Computed values

1. GaAlNAs in Cc, on the lattice of GaAlNP: DD-RSH-CAM theoretical direct gap Eg,dir 2.253 eV
2. In2GaP2Sb in Cm: HSE06 theoretical direct gap Eg,dir 0.591 eV
3. Ga5PSb4 in I-4: B3PW91 theoretical direct gap Eg,dir 1.269 eV
4. Cd3Hg2S5 in I-4m2: HSE06 theoretical direct gap Eg,dir 1.279 eV
5. InGaAl2N4 in P-42m, at 5 GPa: SOGGA11-X theoretical direct gap Eg,dir 5.248 eV
6. ZrPt2SSe5 in Cm: HSE06 theoretical direct gap Eg,dir 1.387 eV, harmonic mean of the directional hole effective masses 0.524 m_e
7. MgSe in P42/mnm: HSE06 theoretical direct gap Eg,dir 3.642 eV; vs expt.: MgSe (zincblende, F-43m): band gap 4.0 eV
8. Mg3BeTe3S in Cm: PBEsol theoretical direct gap Eg,dir 1.982 eV
9. Hg3CdO4 in Pm, (010)-plane biaxial strain: -1%: HSEsol+SOC theoretical direct gap Eg,dir 2.078 eV
10. zinc blende GaSb: HSE06 theoretical direct gap Eg,dir 0.771 eV; vs expt.: band gap 0.67 eV (298 K)
11. VBiO4 in C2: vdW-DF2 theoretical direct gap Eg,dir 2.965 eV
12. h-BN, under uniaxial strain of -1.5% in the [1-100] direction: QSGW theoretical direct gap Eg,dir 7.446 eV; vs expt.: BN (hexagonal (layered), P63/mmc): smallest direct gap 6.42 eV (film, 300 K, photocurrent excitation spectroscopy)
13. LuCoH6 in R-3m, +2.25% biaxial strain in the (0001) plane, other dimensions held: DD-RSH-CAM theoretical direct gap Eg,dir 3.664 eV
14. Zn2HgSeTe2 in Imm2, under uniaxial strain of -0.5% in the [010] direction: HSE06 theoretical direct gap Eg,dir 1.079 eV, strain energy 0.135 meV atom⁻¹, uniaxial stress (tension positive) -0.300 GPa
15. Mg3RbCsSiAs4 in P2, [010], [100] shear strain component = +1.5%: HSE06 theoretical direct gap Eg,dir 1.890 eV
16. CdZn3SSeTe2 in Cm: r2SCAN0+SOC theoretical direct gap Eg,dir 2.482 eV